DFT results

Compound	Space group	Case	Functional	Remark	Result	experiment
Ir<sub>2</sub>N	#225	-	MACE-MPA-0 (machine-learned potential)	without LO-TO splitting	maximum zone-center phonon frequency (no LO-TO splitting) 165 cm-1	-
MoSSe	#186	-	DFT-LDA	-	calculated direct band gap 1.589 eV	-
VTaTiSi<sub>6</sub>	#3	(001)-plane biaxial strain: -1%	AM05	-	DOS near E<sub>F</sub> (about ±0.2 eV) 0.281 states/eV per atom; elastic strain energy 4.160 meV/atom; mean in-plane normal stress in the tension-positive convention -4.939 GPa	-
GdS	Fm-3m	+3% biaxial strain in the (11-20) plane	GGA-PBEsol	-	volume 22 Å3/atom	-
SnPdCe	#216	-	r2SCAN+rVV10	doubtful: the gap is so narrow that the bands may be inverted	CBM effective mass 6.21 m₀	-
ordered V<sub>5</sub>Ge<sub>1.5</sub>Si<sub>1.5</sub>	#189	-	SevenNet-0 (machine-learned potential)	-	volume 14 Å3/atom	-
In3GaSb4	P-43m	-	revPBE+D3	doubtful	G<sub>VRH</sub> 14.74 GPa; polycrystalline Young's modulus (Hill) 39.85 GPa; elastic stiffness constant C<sub>11</sub> 60.06 GPa; elastic stiffness constant C<sub>12</sub> 37.28 GPa; elastic stiffness constant C<sub>44</sub> 17.52 GPa; Voigt-Reuss-Hill Poisson ratio ν<sub>VRH</sub> 0.352	-
gamma-GaSe	R3m	-	MS2	-	harmonic mean of the directional hole effective masses 0.274 m₀	GaSe (phase not stated): hole mass = 0.5 m_e (density-of-states, approximate value, p-type, Hall constant)
ReLa<sub>2</sub>O<sub>5</sub>	#87	ε_[110] = -1%, uniaxial	GGA-PBEsol	-	volume 15 Å3/atom	-
spinel Al<sub>2</sub>CdO<sub>4</sub>	-	-	SevenNet-l3i5 (machine-learned potential)	-	E<sub>f</sub> -2.4 eV/atom	formation enthalpy = -1917 kJ/mol (298 K, Kubaschewski's thermochemical tables)
ordered Sc<sub>0.5</sub>Ga<sub>0.5</sub>N	#164	constrained to the ScAlN<sub>2</sub> lattice	DFT-LDA	-	calculated direct band gap 0.817 eV	-
ordered WSe<sub>0.5</sub>Te<sub>1.5</sub>	#164	20% unlike-species pairs, P-3m1 ordering	PBE+D3(BJ)	-	bulk elastic modulus 51 GPa	-